| Crystal | Symmetry | Case | Functional | Remark | Result | lab value |
|---|---|---|---|---|---|---|
| Al2GaN2As | No. 119 | - | LDA | - | enthalpy of formation -0.70 eV per atom | - |
| Ca4SiI2Br2 | P-42m | - | LDA | doubtful: the gap is so narrow that the bands may be inverted | electron effective mass m* 0.19 m₀ | - |
| (0 0 1) NiPdGeSi surface | No. 11 | 6.0 Å thick film | PBEsol | - | density of electronic states g(E) within roughly 0.2 eV on either side of the Fermi level 0.530 states/eV per atom | - |
| PbBr2 | No. 186 | - | rVV10 | - | volume per atom 35.5 Å^3/atom | PbBr2 (Pnma): volume = 30.34 Å³/atom (diffraction) |